Simulation summary

1. (11-20)-oriented GaInNSb surface (space group #160), 7.8 Å thick: PW91 (remark: doubtful: the gap is so narrow that the bands may be crossed or inverted) calculated band-gap energy 0.1 eV
2. ZrSi2 (space group Fddd), Ge substituting for Si, 1 in 24: r2SCAN DOS near EF (about ±0.4 eV) 0.324 states/eV per atom
3. (100)-oriented Ni4GeSi surface (space group #31), 3.7 Å thick: LDA DOS near EF (about ±0.2 eV) 0.952 states/eV per atom
4. NaBiZr2O6 (space group C2/m): PBE B0 47 GPa
5. (110)-oriented ZrHfO4 surface (space group #88), 7.1 Å thick: PBE calculated smallest direct gap 3.595 eV
6. chalcopyrite CuBS2, chlorine substitutional on sulfur, on 1 of 16 sublattice sites: MACE-MPA-0+D3(BJ) (machine-learned potential) substitution energy 0.7 eV
7. Pd2Sb2TeSe (space group #4): PBE calculated band-gap energy 0.0 eV
8. HfO2 (space group P42/nmc), (100) surface, 7.1 Å film: r2SCAN calculated band-gap energy 4.3 eV [observed: bulk HfO2 (phase not stated): band gap 5.8 eV (approximate)]
9. SnSSe (space group P63mc), sheet, 1 layer: r2SCAN+D3(BJ) calculated band-gap energy 1.3 eV [observed: SnSSe (alloy, P-3m1): band gap 1.59 eV (nanostructure, diffuse reflectance)]
10. gamma-GaSe (space group R3m), neutral Se vacancy (site 1 of 2), under -1.5% of biaxial strain in the (0001) plane, 28-atom cell, Se-rich: r2SCAN+D3(BJ) (remark: doubtful: it includes the strain energy of another functional's geometry) E_f 3.0 eV
11. CoFeO4 (space group #10), two-dimensional crystal, thickness of 2 layers: optB88-vdW net spin moment 0.5 Bohr magnetons per atom
12. Ga2InScO6 (space group #146), neutral scandium-on-indium antisite defect, simulation box of 40 atoms: PBEsol mean outward relaxation of the nearest neighbours around the defect -0.053 angstrom, maximum atomic displacement in the host lattice 0.071 angstrom
13. (110)-oriented B2 AlNi surface (space group #221), 14.2 Å thick: EAM (force field) surface energy γ 1.9 J m⁻²
14. (110)-oriented CdLi3 surface (space group #225), 9.3 Å thick: PBEsol DOS near EF (about ±0.2 eV) 0.563 states/eV per atom
15. MoSeTe (space group R3m), sheet, 4 layers: rVV10 (remark: doubtful) E_vac − EF 5.4 eV
16. skippenite (Bi2Se2Te) (space group R-3m), sheet, 1 layer: PBE EA 4.7 eV
17. Al2Co (space group #164), zinc substitutional on cobalt, dopant: Zn, 12.5%: PBEsol DOS near EF (about ±0.4 eV) 0.699 states/eV per atom, electron spin polarization in an energy window around EF -39.60 %, total magnetic moment per cell 9.248 μB, largest local spin magnetic moment μ_spin 1.508 μB
18. Ni6Cd2HgPb3 (space group P-6m2): r2SCAN (remark: doubtful: it includes the strain energy of another functional's geometry) mixing energy relative to Ni2CdPb and Ni2HgPb in the P-6m2 structure 2.858 meV per atom
19. (11-20)-oriented Al4PAs2Sb surface (space group #160), 6.1 Å thick: PBE mean distance to the closest neighbouring atom 2.454 angstrom, film thickness (nucleus to nucleus) 5.016 angstrom, shortest interatomic distance d_min 2.338 angstrom
20. Sn4Pb4S4Te3Se (space group #139): LDA (remark: doubtful: the cell and its end members may not have kept one structure) mixing energy relative to PbSnSSe and PbSnSTe in the P4/mmm structure 0.673 meV per atom
21. GaIn3P3As (space group #160), neutral arsenic vacancy defect, 32-atom simulation cell, with respect to the elemental phases: LAK (remark: doubtful: it includes the strain energy of another functional's geometry) E_f 2.2 eV
22. H2InCrO4 (space group #6), mercury substitutional on indium, on 1 of 4 sublattice sites: PBE substitution energy 3.5 eV
23. (10-10)-oriented NbMnP2 surface (space group #164), 11.5 Å thick: PBE surface energy γ 1.4 J m⁻²
24. Tl6Al2Ga4S3Se9 (space group Cm): PBE+D3(BJ) average distance from Ga to its 4 nearest neighbors 2.563 angstrom, average distance from Al to its 4 nearest neighbors 2.502 angstrom